{"formula": "hexagonal KIF2", "sg": "No. 194", "case": "biaxially strained by +3% in the (10-10) plane", "xc": "LDA+SOC", "lowest zone-center optical phonon frequency (negative if imaginary) [1/cm]": -38.82}
{"formula": "cubic MgTiCuZn", "sg": "No. 216", "case": "biaxially strained by +3% in the (110) plane", "xc": "r2SCAN", "lowest zone-center optical phonon frequency (negative if imaginary) [1/cm]": 97.08}
{"formula": "tetragonal HfO2", "case": "ε = +4.5% along [001], all other strain components zero", "xc": "LDA", "energy relative to the unstrained structure [meV atom⁻¹]": 20.92, "stress along the uniaxial loading direction (positive for tension) [GPa]": 13.13}
{"formula": "BaCaAuAs", "sg": "F-43m", "xc": "r2SCAN", "calculated direct band gap [eV]": 1.100}
{"formula": "ZnTe", "xc": "SG4", "average volume per atom [Å³/atom]": 27.9, "experimental value": "volume = 28.22 Å³/atom (diffraction)"}
{"formula": "monoclinic Sr2CaIn3Bi6", "sg": "No. 12", "case": "[001], [010] shear strain component = +3%", "xc": "r2SCAN", "remark": "without LO-TO splitting", "ω_max(Γ) [1/cm]": 153}
{"formula": "tetragonal MgLa2Y", "sg": "No. 123", "xc": "HSEsol", "remark": "without LO-TO splitting", "ω_max(Γ) [1/cm]": 189}
{"formula": "tetragonal K2Li2SSe", "sg": "No. 99", "xc": "PBEsol", "lowest zone-center optical phonon frequency (negative if imaginary) [1/cm]": 99.79, "mean κ_lat (T = 300 K) [W/m-K]": 2.656, "κ_lat ⊥ c at 300 K [W/m-K]": 3.196, "κL,c(300 K) [W/m-K]": 1.578, "mean κ_lat of the monoisotopic crystal at T = 300 K [W/m-K]": 2.709}
{"formula": "monoclinic LaGaSe2", "sg": "No. 4", "case": "biaxially strained by +3% in the (001) plane", "xc": "r2SCAN", "lowest zone-center optical phonon frequency (negative if imaginary) [1/cm]": 62.90}
{"formula": "tetragonal SrTi2Ir3", "sg": "No. 123", "case": "cell parameters taken from LaTi2Ir3", "xc": "r2SCAN", "average DOS within approximately ±0.2 eV of the Fermi level [states/eV per atom]": 0.557}
{"formula": "tetragonal Ga2AlN3", "sg": "No. 119", "case": "under 10 GPa", "xc": "evGW@r2SCAN", "calculated direct band gap [eV]": 4.819, "experimental value": "Ga2AlN3 (alloy, P63mc): band gap = 4.09 eV (film, photoluminescence peak)"}
{"formula": "tetragonal AgIn3As2S2", "sg": "No. 115", "xc": "LDA", "remark": "without LO-TO splitting", "ω_max(Γ) [1/cm]": 291}